{"compound": "rock salt SrS", "method": "PBEsol", "computed band-gap energy [eV]": 2.28, "expt.": "band gap 4.32 eV (an indirect gap, at an unstated temperature)"}
{"compound": "AuSb", "space_group": "P6_3/mmc", "method": "LDA (VWN)", "computed band-gap energy [eV]": 0.00}
{"compound": "AlCuScLi", "space_group": "F-43m", "system": "on the lattice of LiScAuAl", "method": "mBEEF", "computed band-gap energy [eV]": 0.00}
{"compound": "P8Se3S", "space_group": "P1", "method": "rVV10", "computed band-gap energy [eV]": 0.21}
{"compound": "PdPtLa2P2", "space_group": "P-6m2", "system": "+1% biaxial strain in the (0001) plane", "method": "r²SCAN", "computed band-gap energy [eV]": 0.00}
{"compound": "Sn4Mn", "space_group": "Fmmm", "method": "optB86b-vdW", "computed band-gap energy [eV]": 0.00}
{"compound": "GeSb2S2Te2", "space_group": "R3m", "method": "M06-SX", "computed band-gap energy [eV]": 0.22}
{"compound": "ZnMgSSe", "space_group": "Pmm2", "system": "-1% biaxial strain in the (001) plane", "method": "HSE06", "computed band-gap energy [eV]": 3.16}